Calculated properties

Ti$_3$Ta$_3$Al$_2$C$_4$ (space group P3m1, No. 156) by r2SCAN → electronic DOS in a window of about ±0.4 eV centered on the Fermi energy 0.303 states/eV per atom
Al$_2$O$_3$ (space group R-3, No. 148) by PBE0@PBE → calculated VBM–CBM gap 8.3 eV [experiment: Al2O3 (phase not stated): band gap 8.8 eV (approximate)]
AlBN$_2$ (space group Pmmn, No. 59) by PBE0@PBE → calculated lowest direct bandgap 5.694 eV
Mn$_3$NiN (space group P-4m2, No. 115) by PBEsol → electronic DOS in a window of about ±0.4 eV centered on the Fermi energy 0.848 states/eV per atom, highest spin magnetic moment among all atomic sites 2.804 μ_B
GaAlBi2 (space group R3m), on the lattice of GaAlSb2 by PBEsol → stiffness matrix element C44 19.39 GPa, Poisson's ratio (Voigt–Reuss–Hill average) 0.347, longitudinal wave speed c$_L$ in a polycrystal 3.588 km s⁻¹, aggregate shear-wave velocity V$_S$ 1.736 km s⁻¹, Debye temperature (elastic) 189.4 K
ordered NbAs$_{0.5}$P$_{0.5}$ (space group Pc, No. 7), under uniaxial strain of +1.5% in the [010] direction by PBE → d$_{max}$ from P to its first coordination shell 2.640 Å, average strain perpendicular to the loading direction -0.343 %
cubic perovskite CsSnI$_3$ by vdW-DF-cx → calculated VBM–CBM gap 0.3 eV
ordered Sc$_{0.5}$Ga$_{0.5}$N (space group P3m1, No. 156), [11-20]–[0001] shear strain: +1.8% by PBEsol (remark: doubtful) → directionally averaged hole effective mass (harmonic mean) 0.734 m_0
TaZrRuN3 (space group P-6) by PBE → electronic DOS in a window of about ±0.2 eV centered on the Fermi energy 0.590 states/eV per atom
SrZrFe$_4$ (space group F-43m, No. 216), spin polarization neglected by LDA → electronic DOS in a window of about ±0.2 eV centered on the Fermi energy 2.279 states/eV per atom
RbH (space group Fm-3m, No. 225), cell parameters taken from KH by AM05 → directionally averaged hole effective mass (harmonic mean) 0.664 m_0
CoSe (space group Fm-3m, No. 225), 3 GPa by PBE → atomic volume 15 Å³/atom [experiment: CoSe (P63/mmc) at ambient pressure: volume 15.12 Å³/atom (diffraction)]